Calculated properties

Nb4V2C3 (space group C2/m), (110) slab, film 6.0 angstroms in thickness; GGA-PBE; work function Φ: 3.23 eV
AgCuAl (space group Imm2), (100) surface, 9.1 Å film; DFT-LDA; work function Φ: 4.55 eV
RuO2 (space group P42/mnm), (001) slab, film 10.8 angstroms in thickness; r²SCAN; work function Φ: 4.38 eV; vs lab value: RuO2 (P42/mnm): work function 4.9 eV
ThRh2 (space group P63/mmc), (10-10) slab, film 12.1 angstroms in thickness; GGA-PBEsol; work function Φ: 3.43 eV
ReCoP (space group Pnma), (010) surface, 5.6 Å film; GGA-PBEsol; work function Φ: 5.19 eV
NiAgIn3 (space group P3m1), (11-20) surface, 4.6 Å film; r2SCAN+rVV10; work function Φ: 4.26 eV
fluorite-type LuH2 (space group Fm-3m), (110) slab, film 5.3 angstroms in thickness; GGA-PBEsol; work function Φ: 2.36 eV
LuOs2Si2 (space group I4/mmm), (100) slab, film 6.2 angstroms in thickness; r2SCAN+rVV10; work function Φ: 4.63 eV
TiWRu2 (space group P4/mmm), (110) slab, film 10.4 angstroms in thickness; GGA-PBEsol; work function Φ: 4.67 eV
HfZrC2 (space group P4/mmm), (110) surface, 9.2 Å film; rev-vdW-DF2; work function Φ: 4.19 eV
PtPdSi2 (space group Pmn21), (010) slab, film 5.5 angstroms in thickness; DFT-LDA; work function Φ: 5.25 eV
Ni2Cu (space group P-3m1), (11-20) slab, film 3.8 angstroms in thickness; GGA-PBE; work function Φ: 4.41 eV
Hf2Te3S3, neutral antisite Te on the S sublattice (site 1 of 3) in a sheet, +1% in-plane biaxial strain, 32-atom supercell; r²SCAN (remark: doubtful); work function Φ: 4.86 eV
orthorhombic PdSe2, (100) slab, film 9.5 angstroms in thickness; r²SCAN; work function Φ: 5.01 eV; vs lab value: PdSe2 (puckered pentagonal layered, Pbca): work function 4.88 eV (film, 20 layers, Kelvin probe force microscopy)
Ni2GeSi (space group Pmc21), (010) slab, film 11.3 angstroms in thickness; revPBE; work function Φ: 3.99 eV
Zn2Al5 (space group C2/m), (001) surface, 8.3 Å film; rSCAN; work function Φ: 4.30 eV
SnSiO4, slab model of the (010) surface, film thickness ca. 10 Å, Miller indices {110} in the underlying tetragonal lattice, Se substitution at the outermost O positions; r2SCAN+D3(BJ)-ATM; work function Φ: 5.34 eV
WMoTe4 (space group Pmn21), free-standing 2D crystal, 2-layer stack; r2SCAN+rVV10; work function Φ: 4.70 eV
CuCrS2 (space group R3m), (11-20) surface, 6.9 Å film; GGA-PBEsol; work function Φ: 4.85 eV
W2MoReS8 (space group Pm), sheet, 2 layers; PBE+D3(BJ); work function Φ: 4.08 eV
In2Ga4SeS5, Ge substituting for Ga (site 1 of 4) in a sheet, 1 in 12; GGA-PBE; work function Φ: 4.74 eV
CoCuSi4 (space group R-3m), (11-20) surface, 5.8 Å film; GGA-PBEsol; work function Φ: 4.94 eV
B20 CoSi (space group P213), (001) surface, 4.4 Å film; DFT-LDA; work function Φ: 4.85 eV; vs lab value: CoSi (P213): work function 4.87 eV (polycrystal)
GaAlNP (space group R3m), (11-20) slab, film 5.1 angstroms in thickness; DFT-LDA; work function Φ: 4.63 eV